Calculated properties

CZGeS (Ama2, #40), +0.75% isotropic strain within the (100) plane by DFT-r2SCAN => volume per atom 19.0 Å³ per atom
Ba3ZnAs2O (P4/mmm), at 0.5 GPa by DFT-r2SCAN => volume per atom 32.8 Å³ per atom
CaFeRhP₂ (F222, #22), I4̄m2 ordering by DFT-r2SCAN => volume per atom 15.0 Å³ per atom
CdRhCl₆ (R3̄, #148) by DFT-PBEsol => volume per atom 21.7 Å³ per atom
SnPt₃Te₈ (P2/m, #10), -4.5% isotropic strain within the (010) plane by DFT-PBEsol (remark: doubtful: it relaxed to a cell whose proportions differ from the given one's by over 8%) => volume per atom 24.2 Å³ per atom
Sr6CTeCl6 (P4/mmm) by DFT-PBEsol => volume per atom 30.4 Å³ per atom
HfZrPt₂AlBi (I4̄, #82), -2% uniaxial strain parallel to [001] by DFT-r2SCAN => volume per atom 21.1 Å³ per atom
Zn₄SSePo₂ (I4̄2m, #121) by PET-MAD-S 1.6 (machine-learned potential) => volume per atom 26.0 Å³ per atom
ordered Ga₀.₅Al₀.₅N (C2/m, #12) by DFT (LDA) => volume per atom 8.7 Å³ per atom
C₆H₇NO₃ (P2₁/m, #11) by r2SCAN+D3(BJ) => volume per atom 9.0 Å³ per atom; vs experiment: volume 9.54 Å³/atom (200 K, diffraction)
B2SbAs (Cm) by r2SCAN-L => volume per atom 15.9 Å³ per atom
PdSe2 (P21/c), -3% biaxial strain in the (010) plane by r2SCAN+rVV10 => volume per atom 20.9 Å³ per atom; vs experiment: unstrained PdSe2 (Pbca): volume 21.20 Å³/atom (diffraction)
PdCu₂Al₃ (P4/mmm, #123), +0.8% isotropic strain within the (001) plane by DFT-r2SCAN => volume per atom 13.5 Å³ per atom
LaAu₂Li₂ (I4/mmm, #139), -1.6% isotropic strain within the (001) plane by PBEsol+D3(BJ) => volume per atom 19.1 Å³ per atom
Bi₃Se₄ (R3̄m, #166) by r2SCAN+D3(BJ) => volume per atom 29.1 Å³ per atom; vs experiment: volume 29.67 Å³/atom (diffraction)
Cs₂KRbMg₂Cd₂Sb₄ (Fmm2, #42), +1.2% uniaxial strain parallel to [100] by DFT-PBEsol => volume per atom 34.2 Å³ per atom